Computed values

According to SCAN+rVV10, monoclinic Si<sub>2</sub>Se<sub>3</sub>S [P2<sub>1</sub>, No. 4] has a calculated band gap of 2.72 eV. At the evGW0@r²SCAN level, K3H2F [I4/mmm] shows a calculated band gap of 7.45 eV. At the DFT (PBEsol) level, tetragonal NbRh<sub>2</sub>Al<sub>3</sub> [P4/mmm, No. 123] shows a calculated band gap of 0.00 eV. At the DFT (r2SCAN) level, CsSrCO3F [P-6m2] (+1.5% biaxial strain in the (11-20) plane, other dimensions held) shows a calculated band gap of 4.79 eV. As measured, InN (F-43m) has a band gap of 0.61 eV (zincblende, direct). According to PBE0, zinc blende InN has a calculated band gap of 1.14 eV. At the mBEEF level, ε-Mn<sub>4</sub>N shows a calculated band gap of 0.00 eV. At the hybrid DFT (HSE06) level, hexagonal MgTiAu<sub>2</sub> [P6<sub>3</sub>/mmc, No. 194] shows a calculated band gap of 0.00 eV. According to DFT (r2SCAN), rhombohedral In<sub>3</sub>Ga<sub>5</sub>P<sub>2</sub>As<sub>6</sub> [R3m, No. 160] (applied [1-100]–[0001] shear of +1.2%) has a calculated band gap of 0.29 eV. When MgZn3O4 (alloy, P63mc) is measured, the band gap is 3.83 eV (film, optical absorption). According to hybrid DFT (HSE06), tetragonal MgZn<sub>3</sub>O<sub>4</sub> [P-4m2, No. 115] has a calculated band gap of 2.93 eV. According to HISS, monoclinic Mo<sub>2</sub>SSe<sub>2</sub>Te [Pm, No. 6] ((001) plane strained biaxially by -1%) has a calculated band gap of 1.45 eV. According to DFT (r2SCAN), CaMgC4 [Cmmm] has a calculated band gap of 2.28 eV. According to DD-RSH-CAM, MgZnCd2Te4 [Cm] has a calculated band gap of 2.31 eV. According to DD-RSH-CAM, trigonal LiRuF<sub>6</sub> [P312, No. 149] ((0001) plane strained biaxially by -1.2%) has a calculated band gap of 7.62 eV. When unstrained Ag3PS4 (Pmn21) is measured, the band gap is 2.43 eV (powder, diffuse reflectance). According to evGW0@r²SCAN, Ag3PS4 [Pmn21] (-0.5% biaxial strain in the (100) plane) has a calculated band gap of 2.26 eV. According to hybrid DFT (HSE06), trigonal Ta<sub>2</sub>Mo<sub>3</sub>VC<sub>3</sub> [P3m1, No. 156] (same cell size and shape as Ta<sub>2</sub>Nb<sub>3</sub>VC<sub>3</sub>) has a calculated band gap of 0.00 eV. According to GW (G₀W₀@HSE06), TeSeO6 [R-3] (+2.4% uniaxial strain along [0001]) has a calculated band gap of 3.01 eV. At the MGGAC level, cubic Co<sub>3</sub>Pt [Pm-3m, No. 221] shows a calculated band gap of 0.00 eV. At the r²SCAN+rVV10 level, rhombohedral Pb<sub>2</sub>In<sub>2</sub>STe<sub>4</sub> [R3m, No. 160] shows a calculated band gap of 0.00 eV. According to HSEsol, orthorhombic Cu<sub>5</sub>Ga [Cmmm, No. 65] ((001) plane strained biaxially by +2%) has a calculated band gap of 0.00 eV. According to r²SCAN+rVV10, monoclinic In<sub>3</sub>GaSe<sub>3</sub>S [Cm, No. 8] (+1.5% [001] uniaxial strain) has a calculated band gap of 0.86 eV. At the HSE12 level, CsLi2Sb [Fm-3m] shows a calculated band gap of 1.38 eV. According to hybrid DFT (HSE06), monoclinic PbSi<sub>2</sub>Ge<sub>2</sub> [Cm, No. 8] (same cell size and shape as SnSi<sub>2</sub>Ge<sub>2</sub>) has a calculated band gap of 0.33 eV. At the vdW-DF-cx level, monoclinic NaLi<sub>3</sub>B<sub>2</sub>F<sub>10</sub> [C2/m, No. 12] shows a calculated band gap of 7.56 eV. According to DFT (PBEsol), tetragonal CuCd<sub>2</sub>GaS<sub>4</sub> [I-4, No. 82] has a calculated band gap of 0.59 eV.